## AgAlS2 (P3m1), +1.5% biaxial strain in the (0001) plane
WC results
volume: 18 Å³ per atom
experimental value: unstrained AgAlS2 (P3m1): volume = 18.14 Å³/atom (diffraction)

## Zr2HfN (Immm)
PBEsol results
volume: 18 Å³ per atom

## TaNbCo₄Al₆ (I4/mmm)
LDA results
volume: 13 Å³ per atom

## GaN (gallium mononitride) (P4₂/mnm)
PBEsol results
volume: 12 Å³ per atom
experimental value: GaN (P63mc): volume = 11.52 Å³/atom (diffraction)

## Si₆GeC₅ (P31m)
r2SCAN results
volume: 12 Å³ per atom

## ordered Cd₀.₅Hg₀.₅Te (P4̄m2), 2/2 SL
r2SCAN+D3(BJ)+SOC results
volume: 35 Å³ per atom

## HgO₂ (mercuric peroxide) (Pa3̄)
PET-MAD-S 1.6 (machine-learned potential) results
volume: 14 Å³ per atom
experimental value: HgO2 (Pbca): volume = 14.62 Å³/atom (diffraction)

## Bi₂InO₄F (C2/m)
SevenNet-0 (machine-learned potential) results
volume: 14 Å³ per atom

## Au₂Sn (Cmc2₁)
r2SCAN results
volume: 21 Å³ per atom

## VZnGa₂ (P4/mmm)
HSE06 results
volume: 15 Å³ per atom

## TaPd₂ (Immm)
LDA results
volume: 15 Å³ per atom
experimental value: volume = 15.36 Å³/atom (diffraction)

## Ga4P3As (P3m1), -1% biaxial strain in the (11-20) plane
PET-MAD-S 1.6 (machine-learned potential) results
volume: 21 Å³ per atom

## InGaAs2 (Cm), +0.75% biaxial strain in the (001) plane
HISS results
volume: 25 Å³ per atom

## TaNi₅ (Cmmm), biaxial ε∥ = -0.75%, (001) plane
r2SCAN+rVV10 results
volume: 11 Å³ per atom

## Ta₂HfW₅ (P4̄m2)
PBEsol+SOC results
volume: 16 Å³ per atom

## In₃GaN₂SbP (Cm)
optPBE-vdW results
volume: 22 Å³ per atom